DFT results

| Formula | Symmetry | Method | C33 [GPa] | C44 [GPa] | C66 [GPa] | experiment |
|---|---|---|---|---|---|---|
| szomolnokite (FeSO4·H2O) | C2/c | LAK | 65.8 | 18.0 | 30.2 | - |
| 3R-cuprous chromite | - | DFT-LDA | 594 | 40.1 | 39.4 | C33 = 470 GPa (experimental value quoted from Aktas et al.) |